First-principles data

PBEsol run on LaIr₃ [R-3m], ε = +3% along [1-100], all other strain components zero (remark: doubtful: the cells may differ in a second way, such as a distortion that only some of them made, so their differences needn't come from the stated change) finished: D(E) averaged from about 0.4 eV below to about 0.4 eV above EF = 0.907 states/eV per atom, strain-induced change in total energy = 13.49 meV/atom, uniaxial stress (tension positive) = 8.258 GPa
r2SCAN run on Cu₆SbAsSe₈ [Amm2], biaxially strained by +1.5% in the (001) plane, cell otherwise fixed finished: D(E) averaged from about 0.4 eV below to about 0.4 eV above EF = 0.370 states/eV per atom, strain-induced change in total energy = 4.131 meV/atom, mean in-plane stress σ∥ (positive = tensile) = 2.026 GPa
r2SCAN run on La₃Ni₂ [R-3] finished: D(E) averaged from about 0.4 eV below to about 0.4 eV above EF = 0.999 states/eV per atom
PBEsol run on Co₂NiSi₆ [Cmcm] finished: D(E) averaged from about 0.4 eV below to about 0.4 eV above EF = 0.261 states/eV per atom, total-energy difference E − E(ordered I4/mmm) = -3.314 meV/atom
PBEsol run on CuNi₂O₄ [Fd-3m] finished: D(E) averaged from about 0.4 eV below to about 0.4 eV above EF = 0.677 states/eV per atom, near-EF spin polarization = 40.31 %, isotropic shear modulus μ (Hill approximation) = 45.15 GPa, Young's modulus (Voigt–Reuss–Hill average) = 126.3 GPa, stiffness matrix element C11 = 241.5 GPa, stiffness matrix element C12 = 190.2 GPa
PBEsol run on MnPt₂Co₉ [P-3m1] finished: D(E) averaged from about 0.4 eV below to about 0.4 eV above EF = 1.353 states/eV per atom, near-EF spin polarization = -33.79 %, largest atomic spin magnetic moment = 2.660 μB
PBEsol run on Hf₅GaSn₃ [P6₃/mcm], -1% uniaxial deformation along [1-100] finished: D(E) averaged from about 0.4 eV below to about 0.4 eV above EF = 0.550 states/eV per atom, strain-induced change in total energy = 1.340 meV/atom, uniaxial stress (tension positive) = -2.103 GPa
PBEsol run on RuCo₂PdSi₈ [P4/mmm] finished: D(E) averaged from about 0.4 eV below to about 0.4 eV above EF = 0.328 states/eV per atom
r2SCAN+rVV10 run on Sb₂Sr₂CdFe₂O₈ [I4/mmm] (remark: doubtful: the average over energy may be far from the value at the Fermi level itself, and can even change the other way) finished: D(E) averaged from about 0.4 eV below to about 0.4 eV above EF = 0.276 states/eV per atom, near-EF spin polarization = -49.59 %
LDA run on HfVO₄ [Pmc2₁], -0.5% uniaxial deformation along [001] finished: D(E) averaged from about 0.4 eV below to about 0.4 eV above EF = 0.297 states/eV per atom, largest atomic spin magnetic moment = 0.800 μB
PBEsol run on HfTi₇N₈ [P2/m], biaxially strained by -1% in the (100) plane finished: D(E) averaged from about 0.4 eV below to about 0.4 eV above EF = 0.387 states/eV per atom, strain-induced change in total energy = 3.945 meV/atom, mean in-plane stress σ∥ (positive = tensile) = -6.474 GPa
PBEsol run on Sb₂PCl [P3m1], P = 3 GPa (remark: doubtful) finished: D(E) averaged from about 0.4 eV below to about 0.4 eV above EF = 0.328 states/eV per atom
r2SCAN run on AlBAs₂ [C2/m] finished: D(E) averaged from about 0.4 eV below to about 0.4 eV above EF = 0.089 states/eV per atom
AM05 run on ZrTi7N8 [P2/m], +1.2% uniaxial strain along [001] finished: D(E) averaged from about 0.4 eV below to about 0.4 eV above EF = 0.392 states/eV per atom
vdW-DF-C09 run on Fe2PtNi9 [P4/mmm], +3% biaxial strain in the (001) plane finished: D(E) averaged from about 0.4 eV below to about 0.4 eV above EF = 1.082 states/eV per atom, near-EF spin polarization = -50.29 %, largest atomic spin magnetic moment = 2.753 μB
optB88-vdW run on W2Mo2Se3Te5 [Pm], +1.5% uniaxial strain along [010] finished: D(E) averaged from about 0.4 eV below to about 0.4 eV above EF = 0.334 states/eV per atom
PBE run on Nb₄AlC₃ MAX phase finished: D(E) averaged from about 0.4 eV below to about 0.4 eV above EF = 0.284 states/eV per atom
PBEsol run on LaCo₅ [Cccm] finished: D(E) averaged from about 0.4 eV below to about 0.4 eV above EF = 1.298 states/eV per atom, near-EF spin polarization = -64.75 %, largest atomic spin magnetic moment = 1.487 μB; vs experiment: LaCo5 (P6/mmm): ordered moment 1.76 μB (for Co, 293 K, time-of-flight neutron powder diffraction)
optB88-vdW run on ZrTaAlC [P-3m1] finished: D(E) averaged from about 0.4 eV below to about 0.4 eV above EF = 0.367 states/eV per atom
AM05 run on Hf3Ta3Al6C10 [P-3m1] finished: D(E) averaged from about 0.4 eV below to about 0.4 eV above EF = 0.171 states/eV per atom
PBEsol run on HfCrC [Pnma], constrained to the HfMoC lattice finished: D(E) averaged from about 0.4 eV below to about 0.4 eV above EF = 0.743 states/eV per atom
LDA run on NiCu₂O₄ [I4₁/a] finished: D(E) averaged from about 0.4 eV below to about 0.4 eV above EF = 0.464 states/eV per atom
LDA run on TiNb4VN6 [Pmm2] finished: D(E) averaged from about 0.4 eV below to about 0.4 eV above EF = 0.533 states/eV per atom
PBEsol run on HfTaN₂ [Amm2], +2% uniaxial deformation along [001] finished: D(E) averaged from about 0.4 eV below to about 0.4 eV above EF = 0.318 states/eV per atom, strain-induced change in total energy = 6.521 meV/atom, uniaxial stress (tension positive) = 9.511 GPa
PBEsol run on NiPdOSe [Cm] finished: D(E) averaged from about 0.4 eV below to about 0.4 eV above EF = 0.602 states/eV per atom
WC run on Ta₅NbN₆ [R3], P = 12 GPa finished: D(E) averaged from about 0.4 eV below to about 0.4 eV above EF = 0.244 states/eV per atom
PBEsol run on RuIrO₄ [P2₁/c], biaxially strained by -1.5% in the (001) plane finished: D(E) averaged from about 0.4 eV below to about 0.4 eV above EF = 0.547 states/eV per atom, strain-induced change in total energy = 7.293 meV/atom, mean in-plane stress σ∥ (positive = tensile) = -7.984 GPa
optB88-vdW run on Fe₂CoPd [P4/mmm] finished: D(E) averaged from about 0.4 eV below to about 0.4 eV above EF = 0.881 states/eV per atom, near-EF spin polarization = -61.09 %, largest atomic spin magnetic moment = 2.869 μB
GFN1-xTB (tight binding) run on TaW₂MoS₈ [P-6m2], biaxially strained by +0.5% in the (0001) plane finished: D(E) averaged from about 0.4 eV below to about 0.4 eV above EF = 0.242 states/eV per atom, strain-induced change in total energy = 0.593 meV/atom, mean in-plane stress σ∥ (positive = tensile) = 1.053 GPa
LDA run on PtCo₆CuAl₈ [Pmmm] finished: D(E) averaged from about 0.4 eV below to about 0.4 eV above EF = 0.437 states/eV per atom
PBEsol run on La₄Bi₃ [I-43d] finished: D(E) averaged from about 0.4 eV below to about 0.4 eV above EF = 0.974 states/eV per atom
PBE run on HfNb₃O₈ [Pmmm], biaxially strained by +1.6% in the (001) plane finished: D(E) averaged from about 0.4 eV below to about 0.4 eV above EF = 0.526 states/eV per atom, strain-induced change in total energy = 10.43 meV/atom, mean in-plane stress σ∥ (positive = tensile) = 7.565 GPa